MS2 gives yavapaiite-type BaMoP₂O₈ a mean density of states in a window of roughly ±0.4 eV centred on E_F of 0.207 states/eV per atom, a near-E_F spin polarization of 100 % and a largest local magnetic moment (spin contribution) of 1.760 μB. Experiment gives BaMoP2O8 (C2/m) an ordered moment of 1.42 μB (for Mo, with a calculated covalent form factor, at 1.5 K, by neutron diffraction, on a powder).

DFT (PBE) predicts that Be₂Cu (Fd3̄m) has a mean density of states in a window of roughly ±0.4 eV centred on E_F of 0.186 states/eV per atom.

r2SCAN meta-GGA predicts that a B-on-C substitution in NbMo₂CN₂ (P3m1) (1 out of 4) has a mean density of states in a window of roughly ±0.4 eV centred on E_F of 0.248 states/eV per atom.

optB88-vdW predicts that WHf2MoS5Se3 (Pm) has a mean density of states in a window of roughly ±0.4 eV centred on E_F of 0.543 states/eV per atom and a WMo₃S₅Se₃–WHf₃S₅Se₃ mixing energy (Pm endmembers as reference) of 57.68 meV atom⁻¹.

WC predicts that CuZnS2 (P3m1) (under +2% of biaxial strain in the (0001) plane) has a mean density of states in a window of roughly ±0.4 eV centred on E_F of 0.510 states/eV per atom.

DFT (PBEsol) predicts that Sb substituting for Ge (site 2 of 3) in Si5C2Ge3 (Cm) (1 in 9) has a mean density of states in a window of roughly ±0.4 eV centred on E_F of 0.140 states/eV per atom.

DFT (PBEsol) predicts that a Ga-on-Sn substitution (next to 4 Si) in SnGeSi (P3m1) (1 out of 8) has a mean density of states in a window of roughly ±0.4 eV centred on E_F of 0.127 states/eV per atom.

PBE+D3(BJ) predicts that a P-on-S substitution (site 1 of 3) in NbMoS₃Se (P3m1) (1 out of 12) has a mean density of states in a window of roughly ±0.4 eV centred on E_F of 0.458 states/eV per atom.

DFT-LDA gives CrFe₄B₂Si (I4/mcm) a mean density of states in a window of roughly ±0.4 eV centred on E_F of 1.154 states/eV per atom, a near-E_F spin polarization of -8.18 % and a largest local magnetic moment (spin contribution) of 0.767 μB.

DFT (PBEsol) gives W₂Nb₂C₃ (I4/mmm) a mean density of states in a window of roughly ±0.4 eV centred on E_F of 0.486 states/eV per atom.

DFT (PBE) predicts that Sn substituting for Si (site 2 of 4) in PtNi3Si4 (Pmc21) (12.5% Sn) has a mean density of states in a window of roughly ±0.4 eV centred on E_F of 0.292 states/eV per atom.

DFT (PBEsol) gives NaAg₃F₄ (Pm3̄m) (remark: doubtful) a mean density of states in a window of roughly ±0.4 eV centred on E_F of 0.104 states/eV per atom.

vdW-DF-C09 predicts that γ-Co₂SiO₄ has a mean density of states in a window of roughly ±0.4 eV centred on E_F of 0.597 states/eV per atom, a near-E_F spin polarization of -96.92 % and a largest local magnetic moment (spin contribution) of 2.554 μB. Measurements on Co2SiO4 (olivine, Pnma) find an ordered moment of 3.86 μB (single crystal, for Co, 2.5 K, Co1 site (0,0,0), total moment, single-crystal neutron diffraction).

DFT (PBEsol) gives Hf substituting for Zr in TiZrCN (R3m) (1 in 7) a mean density of states in a window of roughly ±0.4 eV centred on E_F of 0.292 states/eV per atom.

DFT (PBE) gives TiNb₃Al₂C₂ (P3m1) a mean density of states in a window of roughly ±0.4 eV centred on E_F of 0.373 states/eV per atom.

r2SCAN meta-GGA predicts that TaTi₅C₄Si₂ (P3m1) has a mean density of states in a window of roughly ±0.4 eV centred on E_F of 0.291 states/eV per atom.

DFT (PBE) gives ordered Hf₀.₅Zr₀.₅N (P6̄m2) a mean density of states in a window of roughly ±0.4 eV centred on E_F of 0.263 states/eV per atom.

DFT-LDA gives Zn substituting for Al in SiAl2 (I4/mmm) (1 in 18) a mean density of states in a window of roughly ±0.4 eV centred on E_F of 0.414 states/eV per atom.

DFT (PBE) predicts that Sb substituting for Sn in SnGe5Si2 (P3m1) (1 in 4) (remark: doubtful) has a mean density of states in a window of roughly ±0.4 eV centred on E_F of 0.128 states/eV per atom.

DFT-LDA predicts that NiPdSi (Amm2) has a mean density of states in a window of roughly ±0.4 eV centred on E_F of 0.267 states/eV per atom.

DFT-LDA predicts that Nb4C3N2 (C2/m) has a mean density of states in a window of roughly ±0.4 eV centred on E_F of 0.233 states/eV per atom.

PBE+D3(BJ) gives a Br-on-S substitution (next to 2 Mo and 1 Sn) in SnMoS₄ (Pmmn) (1 out of 16) a mean density of states in a window of roughly ±0.4 eV centred on E_F of 0.315 states/eV per atom.

WC gives TaWCo₄ (P6̄m2) a mean density of states in a window of roughly ±0.4 eV centred on E_F of 1.452 states/eV per atom.

GFN1-xTB (tight binding) gives a S-on-Se substitution (site 2 of 4) in 4H-NbSe₂ (1 out of 24) a mean density of states in a window of roughly ±0.4 eV centred on E_F of 1.056 states/eV per atom.